DFT results

## Heusler Ni2MnSb in Fm-3m
DFT-r2SCAN results
volume: 14 Å³ per atom
measured: volume 13.50 Å³/atom (diffraction)

## Cs2RbBiF6 in P21/c
DFT-r2SCAN results
volume: 23 Å³ per atom
measured: Cs2RbBiF6 (Fm-3m): volume 22.96 Å³/atom (diffraction)

## Ge3SiO8 in P21/c
DFT-r2SCAN results
volume: 9 Å³ per atom

## YZnAsO in R-3m
DFT-r2SCAN results
volume: 17 Å³ per atom

## RhTaO4 in I41md
r2SCAN+rVV10 results
volume: 11 Å³ per atom

## Ca2TeCl2 in P-3m1
r2SCAN+rVV10 results
volume: 28 Å³ per atom

## Cd3In2O6 in C2/m
DFT-r2SCAN results
volume: 14 Å³ per atom

## LuOF in F-43m
DFT-HSE06 results
volume: 12 Å³ per atom

## Li4CuCl5 in I4/m
r2SCAN+rVV10 results
volume: 16 Å³ per atom

## RbCdCl3 in Pnma
DFT-r2SCAN results
volume: 28 Å³ per atom
measured: volume 26.90 Å³/atom (diffraction)

## Ba3AlSnF5 in R3m
DFT-r2SCAN results
volume: 22 Å³ per atom

## Ba4ZnO2N2 in I4/mmm
r2SCAN+rVV10 results
volume: 22 Å³ per atom

## LiAc2Ru in Fm-3m
DFT-r2SCAN results
volume: 27 Å³ per atom

## Ni5Al3Si7 in C2
DFT-r2SCAN results
volume: 13 Å³ per atom

## Mo9Ge in R-3m
DFT-r2SCAN results
volume: 15 Å³ per atom

## BaWS4 in I-4
r2SCAN+rVV10 results
volume: 26 Å³ per atom

## Cs2Zn5O6 in P-4m2
r2SCAN+rVV10 results
volume: 15 Å³ per atom

## LuAuIn in P-62m
r2SCAN+rVV10 results
volume: 21 Å³ per atom

## NdMg2Ru in Cmcm
DFT-r2SCAN results
volume: 22 Å³ per atom

## TaPtSi in Pnma
DFT-r2SCAN results
volume: 15 Å³ per atom

## HgGaIO6 in P312
r2SCAN+rVV10 results
volume: 12 Å³ per atom

## KLi3Nb4O8 in P-3m1
DFT-r2SCAN results
volume: 10 Å³ per atom

## Rb4MgHgF8 in Cmmm
r2SCAN+rVV10 results
volume: 18 Å³ per atom

## ZnCr2O7 in C2
r2SCAN+U results
volume: 14 Å³ per atom

## KIr2GaSi in I4mm
DFT-PBE results
volume: 19 Å³ per atom

## LaPtGe in I41md
DFT-r2SCAN results
volume: 23 Å³ per atom

## HfIrPd2 in P4/mmm
DFT-r2SCAN results
volume: 16 Å³ per atom

## SmPdAu2 in P4/mmm
DFT-r2SCAN results
volume: 20 Å³ per atom

## Ca2MgGa2 in P4/mbm
DFT-r2SCAN results
volume: 25 Å³ per atom

## K2PbBe2F8 in R-3m
DFT-r2SCAN results
volume: 13 Å³ per atom
measured: volume 13.55 Å³/atom (diffraction)

## NiGeTe in P21/c
DFT-PBEsol results
volume: 19 Å³ per atom

## RbTaO3 in P4mm
DFT-r2SCAN results
volume: 16 Å³ per atom
measured: RbTaO3 (C2/m): volume 16.53 Å³/atom (diffraction)